DFT results

At the r2SCAN meta-GGA level, TiFeNiIr (Pmmm) shows a volume of 12.9 Å³ per atom. According to r2SCAN meta-GGA, Nb6NiAs2 (P-62m) has a volume of 16.6 Å³ per atom. According to r²SCAN+U, AcPuO5 (Immm) has a volume of 17.9 Å³ per atom. At the r2SCAN meta-GGA level, Ti5Ni4Ru (P4/mmm) shows a volume of 13.6 Å³ per atom. At the r2SCAN meta-GGA level, CaAg2 (Imma) shows a volume of 23.0 Å³ per atom. In the lab, it shows a volume of 23.05 Å³/atom (diffraction). According to r²SCAN+rVV10, C18H26N2O14S2 (P-1) has a volume of 8.8 Å³ per atom. According to r²SCAN+rVV10, C18H13Cl2NO3 (P-1) has a volume of 10.3 Å³ per atom. According to r2SCAN meta-GGA, SrNi2Al (P6_3/mmc) has a volume of 19.7 Å³ per atom.